Computed values

At the MACE-MPA-0 (machine-learned potential) level, GdSc4In3O12 (P3m1, no. 156) shows a highest Γ-point phonon frequency of the simulation cell of 554.4 cm-1.

At the PET-OMat-S (machine-learned potential) level, an atomically thin sheet of MoReS2Se2 (Cm, no. 8) (1L nanosheet) (remark: doubtful: it includes the strain energy of another functional's geometry) shows a formation energy per atom of -0.52 eV atom⁻¹.

At the rev-vdW-DF2 level, an arsenic substitutional on selenium in HfReS2Se2 (P-6m2, no. 187) (1 in every 8, with +2.4% equibiaxial strain parallel to (0001) in the ordered crystal's frame) shows a mean density of states in a window of roughly ±0.4 eV centred on E_F of 0.467 states/eV per atom.

According to PBEsol, a (110) slab of L21 ScAu2In (9.5 Å thick film) has a work function Φ of 4.24 eV.

At the PBEsol level, a phosphorus substitutional on nitrogen in VMoN2 (P-3m1, no. 164) (1 of 18 replaced) shows a mean density of states in a window of roughly ±0.4 eV centred on E_F of 0.457 states/eV per atom.

According to PBEsol, Li3Si2 (P4/mbm) (remark: doubtful) has a formation energy per atom of -0.19 eV atom⁻¹.

According to optB88-vdW, Co substituting for Ni (12-fold site) in Ni2Cu3Al5 (Cm) (25% Co) has a mean density of states in a window of roughly ±0.4 eV centred on E_F of 0.321 states/eV per atom.

At the PBE level, a neutral indium-on-gallium antisite in InGaO3 (R-3, no. 148) (calculated in a cell of 40 atoms) shows an average outward breathing displacement of the defect's nearest neighbours of 0.118 Å and a maximum atomic displacement in the host lattice of 0.154 Å.

Experimentally, bulk SiO2 (P42/mnm) has an optical gap of 8.75 eV (single crystal, 290 K, optical absorption threshold). At the HSE06 level, the (100) surface of α-cristobalite SiO2 (P41212) (7.6 Å film) shows a theoretical E_g (direct) of 7.441 eV.

According to r2SCAN, the (11-20) surface of Cd2HgS2Te (P3m1) (4.3 Å film) has a theoretical E_gap of 2.05 eV.

At the PBE level, a neutral Si vacancy in 3C-SiC (F-43m) (54-atom cell) shows an average outward breathing displacement of the defect's nearest neighbours of 0.186 Å and a maximum atomic displacement in the host lattice of 0.186 Å.

Experiment gives ZrTiO4 (alloy, Pbcn) a formation enthalpy of -2024 kJ/mol (298 K, oxide-melt solution calorimetry). At the PBE level, ordered Zr0.5Ti0.5O2 (P2/c, no. 13) shows a formation energy per atom of -3.28 eV atom⁻¹.

At the LDA level, Co2Pd (Immm) shows a mean density of states in a window of roughly ±0.4 eV centred on E_F of 1.136 states/eV per atom, a spin polarization ratio near the Fermi energy of -61.49 % and a max. atomic spin moment m_s of 1.702 μ_B.

At the PBE level, the (11-20) surface of CdSnPAs (R3m) (8.5 Å film) shows an ionization potential of 4.89 eV.

According to PBEsol, a neutral Hf vacancy in HfZrO4 (P-4m2) (24-atom cell) has a net spin magnetization integrated over the cell of 4 μ_B and a max. atomic spin moment m_s of 0.696 μ_B.

According to PBE, the (001) surface of CaC2 (Cmcm) (7.1 Å film) has a γ_surf of 1.09 J m⁻².